Calculated properties

crystal; space group; system; theory; mean atomic volume [Å³/atom]; measured
Ca2Li2Mg2O5; P-3m1; -; PET-MAD-S 1.6 (machine-learned potential); 10.5; -
γ-nickel orthosilicate; -; spins alternating (001) planes; PBE; 9.6; Ni2SiO4 (Fd-3m): volume 9.30 Å³/atom (296 K, diffraction)
Cu5Li3; P3m1; -; PET-OMat-S (machine-learned potential); 12.6; -
β-mercury sulfide; F-43m; -; r²SCAN+rVV10; 25.8; volume 25.05 Å³/atom (diffraction)
eta-AuSn4; Ccce; -; PBE; 26.7; AuSn4 (Aea2): volume 24.84 Å³/atom (diffraction)
In2Ga2SSe3; P3m1; -1% biaxial strain in the (0001) plane; r²SCAN+D3(BJ); 25.8; -
FeB-type hafnium monosilicide; Pnma; -3% biaxial strain in the (001) plane; PET-MAD-S 1.6 (machine-learned potential); 16.2; unstrained HfSi (Pnma): volume 16.97 Å³/atom (diffraction)
CuCrAsI; R3m; -; PBE; 22.9; -
CaO6PbTiZr; F-43m; -; TPSS; 13.0; -
Si4TiZr; Amm2; -0.5% uniaxial strain along [010]; PET-OMAD-S (machine-learned potential); 15.1; -
A15 Nb3Si; Pm-3n; at 4 GPa; PBEsol; 15.9; Nb3Si (Pm-3m) at ambient pressure: volume 18.79 Å³/atom (diffraction)
Co4Mn2NiO8Pd; C2/m; -; PBE; 10.3; -
HfO8Ta2Zr; Pmmm; -; PBE; 12.5; -
Pb3Te4Zn; Cmmm; -; PBEsol; 30.7; -
Ge2Si4W3; Fmm2; +0.8% biaxial strain in the (010) plane; PET-MAD-S 1.6 (machine-learned potential); 14.1; -
AlGa3InP5; R3m; +1.5% biaxial strain in the (0001) plane; PBEsol; 21.7; -
LaYAl2O6; R32; -; PBE; 10.8; -
Bi2I2OS; P-4m2; -; PBE+D3(BJ); 26.7; -
sodium niobate (NaNbO3); Pna21; -; PET-OMat-S+D3(BJ) (machine-learned potential); 12.1; NaNbO3 (Pbcm): volume 11.88 Å³/atom (diffraction)
Al4As3Sb; P-43m; -; PBE; 25.2; -
TiV4Si3; I4/mcm; +1.2% biaxial strain in the (001) plane; PBE; 13.6; -
TaMoC2; P4/mmm; -2% uniaxial strain along [110]; PBE; 10.7; -
O3VY; Imma; -; CHGNet 0.3.0 (machine-learned potential); 11.9; O3VY (Pnma): volume 11.14 Å³/atom (diffraction)
GeO6SnZn2; R3; +2% biaxial strain in the (0001) plane; PET-OMAD-S (machine-learned potential); 10.9; -
CdPbSSe; R3m; at 2 GPa; PBEsol; 23.2; -
As2GaIn; P3m1; -; PET-MAD-S 1.6+D3(BJ) (machine-learned potential); 25.2; -
AlGaIn2O6; Cm; +1.6% uniaxial strain along [010]; PBE; 12.3; -
AgTaW3; Cm; -; r²SCAN; 16.5; -
COTi2; R-3m; +2% biaxial strain in the (11-20) plane; PBE; 10.4; -
Al2GaN3; P3m1; +3% uniaxial strain along [0001]; PBEsol; 11.0; -
Co3Hf4Ni; Im-3m; -; PET-OMat-S (machine-learned potential); 15.7; -
NTiZr; Pmn21; -; PBE; 14.3; -